With PBE, we obtain for Pt6NiB3 (Cm, No. 8) a volume of 12.6 Å³ per atom.

Calculations on AlSb (F-43m, No. 216) with PBE yield a volume of 30.1 Å³ per atom. When AlSb (F-43m) is measured, the volume is 28.86 Å³/atom (diffraction).